First-principles data

[DFT-PBE] SiS2-type BeCl2: volume = 30 Å³/atom; vs experiment: volume = 22.58 Å³/atom (diffraction)
[LAK] Ir2Ho (Fd-3m): volume = 18 Å³/atom; vs experiment: volume = 17.51 Å³/atom (diffraction)
[DFT (LDA)] KOH (P2_1/c): volume = 12 Å³/atom; vs experiment: volume = 14.04 Å³/atom (diffraction)
[r²SCAN+D3] Ba6Al4(B6O13)(B6O14)(BO3)2 (P-1): volume = 12 Å³/atom; vs experiment: volume = 12.44 Å³/atom (290 K, diffraction)
[BEEF-vdW] HgCs2Cl4 (Pnma): volume = 40 Å³/atom; vs experiment: volume = 35.76 Å³/atom (295 K, diffraction)
[RPBE] PrAlO3 (R-3c): volume = 11 Å³/atom; vs experiment: volume = 10.78 Å³/atom (diffraction)
[r²SCANh] Pb4B2O10S (P2_1/c): volume = 15 Å³/atom; vs experiment: volume = 14.55 Å³/atom (294 K, diffraction)
[AM05] BiMnO3 (C2/c): volume = 12 Å³/atom
[revPBE] SnMn3 (P6_3/mmc): volume = 15 Å³/atom; vs experiment: volume = 15.77 Å³/atom (diffraction)
[PBE+D3] FeDyO3 orthoferrite: volume = 11 Å³/atom; vs experiment: volume = 11.31 Å³/atom (293 K, diffraction)
[r²SCAN0] NbCsB2O6 (Pmn2_1): volume = 15 Å³/atom; vs experiment: volume = 14.58 Å³/atom (diffraction)
[LAK] Na2Be4B4O11 (P1): volume = 10 Å³/atom